[DFT (PBEsol)] theta-alumina(110) surface (C2/m), 5.7 Å thick film: E_surf = 1.57 J m-2; vs expt.: Al2O3 (phase not stated): mean surface energy 0.9 J/m²
[rVV10] SnPbSe2Te (R3m): density of electronic states g(E) within roughly 0.4 eV on either side of the Fermi level = 0.501 states/eV per atom
[DFT (PBE)] Cd3SeTe2(010) surface (Imm2), 13.8 Å thick film: ⟨d_NN⟩ = 2.722 angstrom, slab thickness d between the centres of the outermost atoms = 11.85 angstrom, shortest interatomic distance d_min = 2.632 angstrom
[DFT (PBE)] YFe2Si2 (I4/mmm), (100) surface, 3.9 Å film (remark: doubtful: it includes the strain energy of another functional's geometry): E_surf = 2.21 J m-2
[DFT (PBE)] TiSiC2 (P63mc), Bi substituting for Ti, 25% Bi: net μ_spin per cell = 1 μB, maximum spin magnetic moment on a single atom = 0.341 μB
[HSE06+D3(BJ)-ATM] InSc3N4(110) surface (P4/mmm), 6.8 Å thick film: VBM depth below vacuum = 4.41 eV
[DFT (PBEsol)] lanthanum yttrium oxide, (010)-oriented film, ≈8-Å-thick layer with the outermost La substituted by Lu, indices in the ordered crystal's lattice basis: calculated smallest direct gap = 2.877 eV
[HSE06@PBE] hexagonal gallium nitride(10-10) surface, 5.6 Å thick film: calculated smallest direct gap = 3.086 eV; vs expt.: bulk GaN (wurtzite, P63mc): band gap 3.5 eV
[DFT (r2SCAN)] WSTe (P-6m2), neutral tellurium vacancy, 24-atom cell, chemical potentials of the pure elements (remark: doubtful: it includes the strain energy of another functional's geometry): ΔE_f = 1.29 eV
[MACE-MPA-0+D3(BJ) (machine-learned potential)] high-temperature clinoenstatite (magnesium metasilicate) (C2/c), (001) surface plane, 4.9 Å thick film: E_surf = 1.29 J m-2
[PBE+D3(BJ)] BiSb3Se3Te3 (Cm): E_f = -0.22 eV per atom
[DFT (PBEsol)] PbSn3Ge4Si4 (Cm): calculated band gap = 0.00 eV
[DFT (PBE)] HgCdSTe(11-20) surface (P3m1), 8.7 Å thick film: calculated band gap = 1.13 eV
[DFT (PBEsol)] AlGa3As4 (Pmm2), neutral gallium vacancy (site 2 of 2), supercell of 32 atoms: mean outward relaxation of the nearest neighbours around the defect = -0.262 angstrom, largest atomic shift in the host crystal = 0.264 angstrom
[DFT (PBEsol)] MgZnO2 (R-3m), (11-20) surface, 6.0 Å film: calculated smallest direct gap = 1.095 eV; vs expt.: MgZnO2 (alloy, P63mc): band gap 4.5 eV (film)
[LAK] Al2Cu (P-3m1), neutral Cu vacancy, 27-atom cell, Al-rich (remark: doubtful: it includes the strain energy of another functional's geometry): ΔE_f = 0.60 eV
[PET-MAD-S 1.6 (machine-learned potential)] rock-salt MgSe (Fm-3m), As substituting for Se, 1 in 16: substitution energy E_sub = 2.59 eV
[HSEsol] iron phosphorus trisulfide, freestanding sheet: VBM depth below vacuum = 6.48 eV
[DFT (PBE)] GeSi3 (P3m1), arsenic on the germanium site, x_As = 25%: unit cell dimension a = 3.904 angstrom, unit cell dimension c = 6.396 angstrom, average nearest-neighbor distance at the 4-coordinate dopant site = 2.455 angstrom, volumetric strain based on volume per atom = -0.013 %
[DFT (PBEsol)] Co2Hf (Fd-3m) (remark: doubtful): near-E_F spin polarization = -4.29 %, maximum spin magnetic moment on a single atom = 0.095 μB
[DFT (LDA)] Fe2BaP2 (I4/mmm): density of electronic states g(E) within roughly 0.2 eV on either side of the Fermi level = 0.495 states/eV per atom
[DFT (PBEsol)] lithium metagermanate(100) surface (Cmc2_1), 9.7 Å thick film: E_vac − E_CBM = 2.27 eV
[PBE+D3(BJ)] Si2CO2 (I-4m2), freestanding sheet, 2-layer slab: VBM depth below vacuum = 7.12 eV
[optB86b-vdW] B1 indium nitride(110) surface, 8.2 Å thick film: work function = 4.70 eV
[PET-OMAD-S (machine-learned potential)] Pb6TeSe2S3 (C2/m): V/N = 27.9 Å3/atom
[PBE+D3] GaInO3(0001) surface (R-3), 18.8 Å thick film: E_vac − E_CBM = 4.41 eV
[DFT (r2SCAN)] Sb4AsTe4Br, Mg substituting for Sb (site 4 of 4) in a sheet, 12.5% Mg: calculated largest eigenvalue gap in the neighborhood of the Fermi level = 0.889 eV, calculated E_LUMO − E_HOMO = 0.000 eV
[DFT (PBEsol)] In2PdAg5Au2 (Pm): calculated band gap = 0.00 eV
[DFT (r2SCAN)] Ga13Ge2 (R-3m), chlorine on the gallium site (next to 2 Ge), 1 out of 26: substitution energy E_sub = -1.16 eV
[HSE06@PBE] zirconia, (001)-oriented film, around 8 angstroms thick, outermost zirconium swapped out for hafnium: calculated band gap = 5.05 eV
[PBE+D3(BJ)] rhombohedral molybdenum disulfide, freestanding sheet, 4-layer slab: cleaving energy = 0.55 J m-2
[HSE06@PBE] Ga4ZnHgS8 (P1): calculated largest eigenvalue gap in the neighborhood of the Fermi level = 2.633 eV, calculated E_LUMO − E_HOMO = 2.633 eV